Simulation summary

NaCl-type ytterbium monoselenide / rVV10 / formation energy -1.91 eV/atom; vs experimental value: formation enthalpy = -443.9 kJ/mol, or -2.3004 eV/atom (298 K)
orthorhombic VAgK2S4 [Fddd], on the r2SCAN+rVV10 structure / G0W0 from r²SCAN, plus r²SCAN's shift by spin-orbit coupling / calculated band gap 2.68 eV
diaspore (AlO(OH)) [Pnma] / HSEsol / lattice constant a 9.341 Å / lattice constant b 2.822 Å / lattice constant c 4.354 Å; vs experimental value: a = 9.421, b = 2.845, c = 4.401 Å (diffraction, on the paper's own axes)
MgCu2-type Al2Ca / PBEsol / volume 20.9 Å³/atom; vs experimental value: volume = 21.49 Å³/atom (diffraction)
orthorhombic cesium thiocyanate [Pnma] / r2SCAN / volume 26.7 Å³/atom; vs experimental value: volume = 26.31 Å³/atom (diffraction)
hexagonal Fe2BP3O12 [P63/m] / optB88-vdW / volume 11.6 Å³/atom; vs experimental value: volume = 11.49 Å³/atom (293 K, diffraction)
trigonal barium magnesium niobate [P-3m1] / HSEsol / static dielectric constant 34.9; vs experimental value: static permittivity = 32 (perovskite, ceramic, 2 mol% Mn added, at 9.9 GHz)
cubic magnesium germanide / OFR2 / calculated least direct gap 1.53 eV; vs experimental value: smallest direct gap = 1.64 eV
1T-tin diselenide [P-3m1] / PET-OMATPES (a learned potential that was trained on r²SCAN), at its own relaxed structure and not DFT's / formation energy -0.42 eV/atom; vs experimental value: formation enthalpy = -124.7 kJ/mol (298 K)
LiI [Fm-3m], on the r2SCAN+D4 structure / r2SCAN (remark: of the electrons alone, at long wavelengths) / refractive index 1.96 / birefringence 0.000; vs experimental value: refractive index = 1.955 (NaCl type, at 589 nm, 291 K)
CuN3 [I41/a], on the r2SCAN structure / r²SCAN0 / calculated band gap 3.20 eV; vs experimental value: band gap = 4.17 eV
hexagonal lanthanum oxide / PBE0, Reuss's bound, as under hydrostatic pressure / bulk modulus 118 GPa; vs experimental value: bulk modulus = 113 GPa (A-type hexagonal)
AlB2-type NbB2 [P6/mmm] / BLYP / volume 9.6 Å³/atom
Zn2Mo3O8 [P63mc], on the r2SCAN+U structure / an optimally tuned hybrid with spin-orbit coupling / calculated band gap 2.96 eV; vs experimental value: band gap = 1.75 eV (polar hexagonal A2Mo3O8 (kamiokite type), single crystal, optical transmittance)
aluminum arsenide, on the r2SCAN structure / PBE0 / calculated least direct gap 3.51 eV; vs experimental value: smallest direct gap = 2.95 eV (zincblende, 300 K)
B19 TiPt [Pmma] / HSE06+D3 / formation energy -1.07 eV/atom
marcasite-type osmium diphosphide, on the r2SCAN structure / HSE06 with spin-orbit coupling / calculated least direct gap 1.61 eV
rhombohedral AgAsSe2 [R-3m] / PBE / lattice constant a 3.921 Å / lattice constant c 19.667 Å; vs experimental value: a = 3.915, c = 20.376 Å (diffraction)
SrBi2Nb2O9 [Cmc21] / MS2 (remark: without LO-TO splitting) / highest zone-center phonon frequency 879 cm-1
Rb2Zn3(SeO3)4 [P21/c] / r²SCANh / calculated band gap 5.44 eV
orthorhombic cobalt monophosphide [Pnma] / r2SCAN / lattice constant a 5.004 Å / lattice constant b 3.259 Å / lattice constant c 5.546 Å; vs experimental value: a = 5.08, b = 3.28, c = 5.59 Å (powder X-ray diffraction, on the paper's own axes)
trigonal ZrSeS [P3m1] / HSE06 / calculated band gap 1.41 eV; vs experimental value: ZrSeS (alloy, P-3m1): band gap = 1.32 eV (optical absorption)
mullite-type Mn2BiO5 / r²SCAN, Reuss's bound, as under hydrostatic pressure / bulk modulus 138 GPa; vs experimental value: bulk modulus = 138 GPa (synchrotron powder XRD in diamond anvil cell)
monoclinic sodium antimony disulfide [C2/c], on the r2SCAN structure / HISS / calculated band gap 1.79 eV; vs experimental value: optical gap = 1.73 eV (at room temperature, by diffuse reflectance, on a powder)
RbTi2(PO4)3 [R-3c] / r²SCAN+D4 / formation energy -2.82 eV/atom
orthorhombic thulium orthoferrite [Pnma] / PBE+D3 / lattice constant a 5.592 Å / lattice constant b 7.539 Å / lattice constant c 5.183 Å; vs experimental value: a = 5.576, b = 7.584, c = 5.251 Å (diffraction, on the paper's own axes)
SmRh2 [Fd-3m] / RPBE / formation energy -0.67 eV/atom; vs experimental value: formation enthalpy = -197 kJ/mol, or -0.679 eV per atom (by direct synthesis calorimetry)
HgIn2Te4 [I-42m] / BLYP / isotropic shear modulus 10.4 GPa / isotropic Young's modulus 26.0 GPa / isotropic Poisson's ratio 0.247 / elastic constant C11 27.3 GPa / elastic constant C12 15.7 GPa / elastic constant C13 11.1 GPa; vs experimental value: C11 = 43.1 GPa (defect stannite, single crystal, 77 K, ultrasonic), C12 = 25.4 GPa (defect stannite, single crystal, ultrasonic pulse superposition), C13 = 21.8 GPa (defect stannite, single crystal, 77 K or room temperature, ultrasonic pulse superposition)
zircon-type terbium vanadate / vdW-DF3-opt2 / bulk modulus 139 GPa; vs experimental value: bulk modulus = 122 GPa (zircon, powder, 300 K, high-pressure synchrotron XRD)
monoclinic In2Ag2GeSe6 [Cc] / BEEF-vdW / lattice constant a 13.138 Å / lattice constant b 7.770 Å / lattice constant c 13.064 Å / cell angle β 109.24 degrees; vs experimental value: a = 12.692, b = 7.492, c = 12.644 Å (on the paper's own axes)
orthorhombic SnMgSrSe4 [Fdd2] / PBE+D3 / lattice constant a 21.623 Å / lattice constant b 21.808 Å / lattice constant c 13.365 Å; vs experimental value: a = 21.76, b = 21.858, c = 13.406 Å (293 K, diffraction, on the paper's own axes)
orthorhombic barium manganese fluoride [Cmc21] / rVV10 / isotropic shear modulus 20.6 GPa / isotropic Young's modulus 54.9 GPa / isotropic Poisson's ratio 0.335 / elastic constant C11 136 GPa / elastic constant C12 43.1 GPa / elastic constant C13 59.6 GPa